Simulation summary

SnSb2O6 in No. 15 by DFT-PBEsol -> mean atomic volume 12.8 Å3/atom
Cd2GeSe4 in No. 121 by MACE-MPA-0 (machine-learned potential) -> mean atomic volume 30.0 Å3/atom
AgKF2 in No. 194, -3% biaxial strain in the (11-20) plane by vdW-DF-cx -> mean atomic volume 16.3 Å3/atom
krypton in No. 194, at 3 GPa by HSE06+D3 -> mean atomic volume 35.5 Å3/atom
Be4Te3Se in Amm2, +1% biaxial strain in the (010) plane by DFT-PBEsol -> mean atomic volume 21.9 Å3/atom
33R-SiC in R3m, -1.5% biaxial strain in the (0001) plane by DFT-PBEsol -> mean atomic volume 10.1 Å3/atom [measured: unstrained SiC (P3m1): volume 10.34 Å³/atom (diffraction)]
PbOs2Ti in No. 225 by hybrid DFT (HSE06) -> mean atomic volume 16.0 Å3/atom
rock-salt HfC in Fm-3m, +1% biaxial strain in the (111) plane by DFT-PBEsol -> mean atomic volume 12.4 Å3/atom